DFT results

LAK gives MgZn2S2Se [P3m1] (+1.5% biaxial strain in the (0001) plane) a computed lowest direct bandgap of 2.512 eV.
DFT-PBEsol predicts that TiSiO4 [C2] (+1.5% biaxial strain in the (001) plane) has an average volume per atom of 21 Å³/atom.
MACE-MPA-0 (machine-learned potential) predicts that WMoO6 [P4mm] (-2% biaxial strain in the (001) plane) has an average volume per atom of 14 Å³/atom.
SevenNet-0 (machine-learned potential) gives LaRu2P2 [I4/mmm] an average volume per atom of 18 Å³/atom.
PET-MAD-S 1.6 (machine-learned potential) gives Li2AgSb [Cmcm] (+2.4% biaxial strain in the (001) plane) a frequency of the lowest Γ-point optical mode (negative values denote imaginary frequencies) of 39.39 cm^-1.
When PdSe (P42/m) is measured, a = 6.727 Å (B34, PdS type) and the density is 7.8 g/cm³. DFT-PBEsol gives PdSe [P42/m] a cell parameter a of 6.719 angstrom, a cell parameter along the c axis of 6.920 angstrom, a crystal density of 7.885 g/cm^3, a mean NN distance of 2.435 angstrom and a minimum pair distance r_min around Pd sites of 2.430 angstrom.
Experimentally, unstrained PbSe0.5Te0.5 (alloy, Fm-3m) has a band gap of 0.3 eV (300 K, optical gap). WC gives Pb2SeTe [R-3m] (-0.5% biaxial strain in the (0001) plane) a computed energy gap of 0.5 eV.
PBE+U predicts that ScV2F11 [I4/mcm] has an E_form of -3.3 eV/atom.
PBEsol+D3 gives CdZnSeTe [Pm] (-2% biaxial strain in the (001) plane) an electron effective mass of 0.07 m_e.
Experimentally, unstrained TiB2 (P6/mmm) has a band gap of 0 eV (a metal, no gap). DFT-PBEsol gives AlB2-type TiB2 [P6/mmm] (+2.25% shear strain between [0001] and [1-100]) a computed energy gap of 0.0 eV.
PBE+D3(BJ) gives VPt3Se8 [P-3m1] (-2% uniaxial strain along [1-100]) a mean density of states in a window of roughly ±0.4 eV centred on EF of 0.383 states/eV per atom, a degree of spin polarisation around EF of 42.28 %, a maximum local spin moment of 1.560 Bohr magnetons, an energy difference ΔE with respect to the unstrained lattice of 2.709 meV atom⁻¹ and a uniaxial stress σ (positive in tension) of -2.038 GPa.
PET-MAD-S 1.6 (machine-learned potential) predicts that Zn5Sn [R32] has an E_form of 0.1 eV/atom.